(100) Rb2UO4 surface [I4/mmm, #139], 4.3 Å thick / r2SCAN / E_vac − E_VBM: 4.01 eV
GdSeO3Cl [Pnma] / r2SCAN / calculated max. energy gap near EF: 4.533 eV / calculated energy separation between the highest filled and lowest empty states: 4.533 eV
Ti4AuSbN2 [P-6m2] / LDA / electronic density of states near the Fermi level (within about 0.4 eV): 0.736 states/eV per atom
ZrSnS2Se2 [C2/m, #12], sheet, 3-layer slab / LDA (remark: doubtful) / vacuum work function: 6.39 eV
wurtzite CdTe [P63mc], Zr substituting for Cd, 1 in 18 / r2SCAN (remark: doubtful: the moment doesn't fit the electron count, so bands are partly filled on this k-mesh) / calculated max. energy gap near EF: 1.326 eV / calculated energy separation between the highest filled and lowest empty states: 0.000 eV; vs experiment: CdTe (P63mc): band gap 1.47 eV (film, UV-Vis absorption)
Ga7P2As2Sb3 [P1, #1] / HSE06 / calculated max. energy gap near EF: 0.614 eV / calculated energy separation between the highest filled and lowest empty states: 0.614 eV
IrPTe [Pca21, #29] / r2SCAN / conduction-band effective mass: 0.61 m0
(110) IrRh3 surface [Pmmm, #47], 10.9 Å thick / SOGGA (remark: doubtful) / electronic density of states near the Fermi level (within about 0.2 eV): 1.385 states/eV per atom
HfTaNbN3 [P3m1, #156], neutral oxygen interstitial (O_i), 48-atom supercell, elemental reference states / HSE06 (remark: doubtful: it includes the strain energy of another functional's geometry) / defect formation energy: 0.86 eV
(11-20) AgCrTe2 surface [R-3m, #166], 7.9 Å thick / LDA (remark: doubtful) / electronic density of states near the Fermi level (within about 0.2 eV): 0.220 states/eV per atom
filled skutterudite BaOs4Sb12 / HSE06 / electronic density of states near the Fermi level (within about 0.4 eV): 0.627 states/eV per atom
Al5InSb6 [P31m, #157] / PBEsol / transverse acoustic velocity vT in polycrystalline form: 2.441 km/s / θD^el: 260.2 K
(10-11) AlB2-type YB2 surface, 20.5 Å thick / SG4 / electronic density of states near the Fermi level (within about 0.2 eV): 0.328 states/eV per atom
alpha-As2Te3 [C2/m, #12], iron atom occupying a tellurium lattice site (FeTe) (site 3 of 3), site fraction 1/18 / vdW-DF2 (remark: doubtful: it includes the strain energy of another functional's geometry) / substitution energy E_sub: 1.70 eV
(001) SrCaAg surface [C2/m, #12], 7.2 Å thick / r2SCAN+SOC / specific surface energy: 0.56 J m⁻²
Mg2Nb2O7 [C2/m], (110) surface, 10.4 Å film / mTASK / electron affinity χ: 2.76 eV
LiNbO3-type ZnGeO3, rhenium atom occupying a germanium lattice site (ReGe), site fraction 1/8 / HISS (remark: doubtful) / calculated max. energy gap near EF: 3.352 eV
SrIn2I4 [C2/m, #12] / PBEsol / calculated minimum direct energy gap: 2.349 eV
SrY2O4 [Fd-3m, #227], indium atom occupying an yttrium lattice site (InY), site fraction 1/8 / SevenNet-l3i5 (machine-learned potential) / substitution energy E_sub: 5.05 eV
UMnO4 [Imma], neutral Mn vacancy, 24-atom cell / TASK / 589 nm reflectivity: 22.65 % / n at 589 nm: 2.688 / extinction coefficient at 589 nm: 0.547 / n at 193 nm: 1.799 / extinction coefficient at 193 nm: 1.167
BaCaHgBi2 [Cmc21, #36] / SevenNet-l3i5 (machine-learned potential) / B0: 27 GPa
CaSc2MoO6 [R3, #146] / HSE06 (remark: doubtful: the cell's symmetry or starting geometry may have kept it from a lower structure) / calculated max. energy gap near EF: 2.373 eV / calculated energy separation between the highest filled and lowest empty states: 1.569 eV
(101) Ta5Rh4Pd surface [P4/mmm, #123], 11.2 Å thick / HSE06 / vacuum work function: 4.01 eV
Cs2Li3GaO4 [Ibam, #72], neutral gallium-on-lithium antisite defect (GaLi) (site 1 of 2), 40-atom supercell, elemental reference states / r2SCAN / defect formation energy: 4.03 eV